LaY4Ta2O12 (Cm)
functional: DFT (PBEsol)
remark: doubtful: a missing or small moment may come from starting with too little spin, or none
calculated energy band gap: 0.00 eV

GeO2 (Pbca)
functional: HSE06 hybrid DFT
calculated energy band gap: 4.18 eV
measured: GeO2 (rutile, P42/mnm): band gap = 4.6 eV

LiHf2N3 (P-3m1)
functional: vdW-DF-cx
calculated energy band gap: 1.84 eV

HfMo2O8 (P-3m1), -3.6% biaxial strain in the (0001) plane
functional: HSE06+D3
calculated energy band gap: 4.79 eV

Ir2PdIn3 (P4/mmm)
functional: DFT (PBEsol)
calculated energy band gap: 0.00 eV

ZrSeHI (Cm)
functional: HSE06+D3
calculated energy band gap: 2.30 eV

CaO (F-43m)
functional: HSE06 hybrid DFT
calculated energy band gap: 4.58 eV
measured: CaO (Fm-3m): band gap = 6.9 eV (direct, optical)

Pd2AgZn (P4/mmm), on the lattice of Au2AgZn
functional: r²SCAN+D3(BJ)-ATM
calculated energy band gap: 0.00 eV

InGa3BBi5 (R3m)
functional: HSE06 hybrid DFT
calculated energy band gap: 0.00 eV

Ca2Ir3Si (R-3m)
functional: vdW-DF2
calculated energy band gap: 0.00 eV

MgTiF6 (magnesium hexafluorotitanate) (Fm-3m), keeping the MgHfF6 lattice
functional: DFT-LDA
calculated energy band gap: 4.57 eV

CrW2 (C2/m), keeping the VW2 lattice
functional: HSE06 hybrid DFT
calculated energy band gap: 0.00 eV

LiCdPSe4 (I-4)
functional: DD-RSH-CAM
calculated energy band gap: 3.34 eV

Rb2LiIrI6 (P-3m1), at 2 GPa
functional: RS-DDH
calculated energy band gap: 2.99 eV

Ba2Ga2O5 (Imma)
functional: DFT (PBEsol)
calculated energy band gap: 1.30 eV

LiCd2GaTe4 (I-42m)
functional: DD-RSH-CAM
calculated energy band gap: 2.33 eV

MgPbSSe (C2/m)
functional: HSE06 hybrid DFT
calculated energy band gap: 1.47 eV

Lu4Se5S (P-1)
functional: DFT (PBEsol)
calculated energy band gap: 0.93 eV

PdSi2 (I4/mcm), keeping the CoSi2 lattice
functional: r2SCAN meta-GGA
calculated energy band gap: 0.00 eV

InS (indium monosulfide) (R-3m)
functional: B1WC
calculated energy band gap: 1.59 eV
measured: InS (β, orthorhombic, Pnnm): band gap = 2.07 eV (indirect)

Ga2Te3 (I41md)
functional: WC
calculated energy band gap: 0.98 eV
measured: Ga2Te3 (F-43m): band gap = 1.3 eV

Sn7Si (R3m), -0.75% biaxial strain in the (11-20) plane
functional: HSE06 hybrid DFT
calculated energy band gap: 0.00 eV

cubic hafnium(IV) nitride, [110] axis strained uniaxially by +1.5%
functional: HISS
calculated energy band gap: 2.41 eV
measured: unstrained Hf3N4 (cubic (c-Hf3N4), I-43d): band gap = 1.8 eV

Sr4SSe3 (Cmmm)
functional: TASK
calculated energy band gap: 3.80 eV

dolomite-type SrMgC2O6, -1% (0001) biaxial strain
functional: HISS+SOC
calculated energy band gap: 8.11 eV

PdSn2 (Pnnm)
functional: DFT-LDA
calculated energy band gap: 0.00 eV
measured: PdSn2 (I41/acd): band gap = 0 eV (a metal, no gap)

Nb2W2CN3 (P3m1)
functional: HSE06 hybrid DFT
calculated energy band gap: 0.00 eV

6H-silicon carbide (P6_3mc)
functional: r2SCAN meta-GGA
calculated energy band gap: 2.39 eV
measured: band gap = 3.05 eV (6H, approximate)

CdCu4 (I4/m)
functional: r²SCAN+SOC
calculated energy band gap: 0.00 eV

Cu2ZnSnSe3Te (Cm), +1.2% (001) biaxial strain
functional: HSEsol+SOC
remark: doubtful
calculated energy band gap: 0.29 eV

Y2HfIn3 (P4/mmm), keeping the Sc2HfIn3 lattice
functional: r2SCAN meta-GGA
calculated energy band gap: 0.00 eV

VC (vanadium carbide) (Cmcm), keeping the VB lattice
functional: r2SCAN meta-GGA
calculated energy band gap: 0.00 eV
measured: unstrained VC (NaCl type, Fm-3m): band gap = 0 eV (a metal, no gap)